DFT results

When CdSnP2 (I-42d) is measured, the band gap is 1.17 eV.
Task: estimate the HSE06+D3 result for chalcopyrite CdSnP2 (I-42d).
Answer: computed energy gap 1.4 eV

In the lab, FeGe (P213) shows a volume of 12.89 Å³/atom (diffraction).
Q: What does r²SCAN+D4 give for hexagonal FeGe?
A: The volume is 15 Å3/atom.

In the lab, BaH2 (Pnma) shows a formation enthalpy of -41 kcal/mol (orthorhombic).
Task: estimate the r²SCAN result for orthorhombic BaH$_{2}$.
Answer: formation energy from the elements -0.6 eV/atom

Task: estimate the PBE0 result for filled skutterudite CeOs$_{4}$P$_{12}$ (remark: in its own antiferromagnetic order).
Answer: magnetic moment per atom 0.0 μB/atom

Task: estimate the r²SCAN result for cubic Laves phase YbAl$_{2}$.
Answer: atomisation energy per atom 3.56 eV/atom

In the lab, NbO2 (I41/a) shows a static permittivity of 28 (low-temperature phase (distorted rutile), in the basal plane, 298 K, IR reflectance oscillator fit).
Q: What does revPBE give for α-NbO$_{2}$ (#88)?
A: The static dielectric constant ε$_{0}$ is 36.

When KN3 (I4/mcm) is measured, the volume is 16.62 Å³/atom (diffraction).
Q: What does HSEsol give for tetragonal KN$_{3}$?
A: The volume is 16 Å3/atom.

Q: What does RPA give for A15 Mo3Ga (Pm-3n) (on the r2SCAN structure)?
A: The atomisation energy per atom is 5.63 eV/atom.

In experiments on Lu (P63/mmc), the shear modulus is 27.1 GPa (hcp, 300 K), the Young's modulus is 68.6 GPa, the Poisson's ratio is 0.261 (polycrystal, 295 K), the C11 is 86.23 GPa (single crystal, ultrasonic), the C12 is 32 GPa (hcp, single crystal, 300 K, adiabatic) and the C13 is 28 GPa (single crystal).
Q: What does PBE give for Lu (P63/mmc)?
A: The modulus of elasticity in shear (isotropic) is 32.2 GPa, the Young's modulus of a randomly oriented polycrystal is 78.5 GPa, the aggregate Poisson's ratio is 0.221, the elastic constant C$_{11}$ is 91.8 GPa, the elastic constant C$_{12}$ is 29.1 GPa and the elastic constant C$_{13}$ is 21.5 GPa.

In the lab, Ni2MnIn (Fm-3m) shows a saturation moment per atom of 1.1 μB.
Task: estimate the optB86b-vdW result for Heusler Ni$_{2}$MnIn.
Answer: magnetic moment per atom 1.0 μB/atom

Task: estimate the LDA result for MgTe$_{2}$O$_{5}$ (#60).
Answer: optical dielectric constant 4.85

Q: What does r²SCAN+D4 give for 3R-LaCuO$_{2}$?
A: The highest phonon frequency as q → 0 including the nonanalytic term is 705 cm-1.

Experimentally, Tl3TaS4 (I-43m) has a = 7.67 Å (diffraction).
Task: estimate the OFR2 result for Tl$_{3}$TaS$_{4}$ (#217).
Answer: cell parameter a 7.639 Å

In the lab, CdTe (F-43m) shows a = 6.481 Å.
Q: What does HSE06+D3 give for cubic CdTe?
A: The cell parameter a is 6.447 Å.

Measurements on LaFeO3 (Pnma) find a formation enthalpy of -1374 kJ/mol (298 K).
Q: What does revPBE give for lanthanum orthoferrite (LaFeO$_{3}$)?
A: The formation energy from the elements is -2.3 eV/atom.

Task: estimate the LDA result for kamiokite (Fe$_{2}$Mo$_{3}$O$_{8}$).
Answer: formation energy from the elements -1.9 eV/atom

Experimentally, Mn2VGa (Fm-3m) has an ordered moment of -1.28 μB (for Mn, 295 K, neutron diffraction at room temperature) and an ordered moment of 0.7 μB (for V, with roughly 8% anti-site disorder, at 6 K, by neutron diffraction).
Task: estimate the r²SCAN result for Heusler Mn$_{2}$VGa (#225).
Answer: Mn spin moment 3.38 Bohr magnetons and V spin moment 2.01 Bohr magnetons

Task: estimate the BEEF-vdW result for Ta$_{2}$AlC MAX phase (remark: the same as without the splitting, since it is a metal in BEEF-vdW).
Answer: highest phonon frequency as q → 0 including the nonanalytic term 658 cm-1

As measured, CdCr2O4 (Fd-3m) has a = 8.589 Å (cubic spinel, single crystal, 10 K, x-ray diffraction).
Q: What does r²SCAN+rVV10 give for spinel CdCr$_{2}$O$_{4}$ (#227)?
A: The cell parameter a is 8.582 Å.

Q: What does B3LYP give for Lu$_{5}$Ge$_{3}$ (#193)?
A: The volume is 24 Å3/atom.

As measured, CuAlS2 (I-42d) has a bulk modulus of 94 GPa (chalcopyrite).
Task: estimate the PBE result for chalcopyrite CuAlS$_{2}$.
Answer: bulk modulus 80 GPa

In experiments on Ca2MgSi2O7 (P-421m), the bulk modulus is 93.5 GPa (powder, synchrotron X-ray diffraction).
Task: estimate the r²SCAN+rVV10 result for akermanite Ca$_{2}$MgSi$_{2}$O$_{7}$.
Answer: bulk modulus 100 GPa

In the lab, PdSe (P42/mbc) shows a volume of 19.50 Å³/atom (153 K, diffraction).
Task: estimate the PBEsol result for PdSe (#135).
Answer: volume 20 Å3/atom

When CoSb3 (Im-3) is measured, the formation enthalpy is -66 kJ/mol (298 K, thermochemical tables).
Q: What does r²SCAN+D3 give for CoSb$_{3}$ skutterudite?
A: The formation energy from the elements is -0.2 eV/atom.

Task: estimate the r²SCAN, harmonic result for K$_{3}$GdF$_{6}$ (#14) (remark: without LO-TO splitting).
Answer: ω$_{max}$(Γ) 459 cm-1

In the lab, LiSrAlF6 (P-31c) shows a = 5.07, c = 10.19 Å (single crystal).
Task: estimate the r²SCAN result for colquiriite-type LiSrAlF$_{6}$.
Answer: cell parameter a 5.059 Å and unit-cell edge length c 10.291 Å

Q: What does HSE06 give for CaTe2O5 (P21/c)?
A: The cell parameter a is 9.556 Å, the b is 5.808 Å, the unit-cell edge length c is 11.063 Å and the lattice parameter β is 114.26 °.

Q: What does LAK give for BaV2O5(SeO3) (Pnma)?
A: The formation energy from the elements is -2.4 eV/atom.

Task: estimate the DD-r²SCANH with spin-orbit coupling result for La$_{2}$ZrS$_{5}$ (#62) (using the r²SCAN-relaxed structure).
Answer: computed direct gap E$_{g}$^dir 2.07 eV

Measurements on MgF2 (P42/mnm) find an optical gap of 11.8 eV (single crystal, approximate one-photon absorption edge).
Task: estimate the HSE06 with spin-orbit coupling result for rutile MgF2 (P42/mnm) (on the r2SCAN structure).
Answer: computed direct gap E$_{g}$^dir 9.47 eV

Task: estimate the r²SCAN, corrected for spin-orbit coupling result for Tl$_{2}$SnS$_{3}$ (#12).
Answer: formation energy from the elements -0.5 eV/atom

Task: estimate the r²SCAN result for Ba2TiO4 (P21/c).
Answer: cell parameter a 6.173 Å, b 7.719 Å, unit-cell edge length c 11.914 Å and lattice parameter β 117.42 °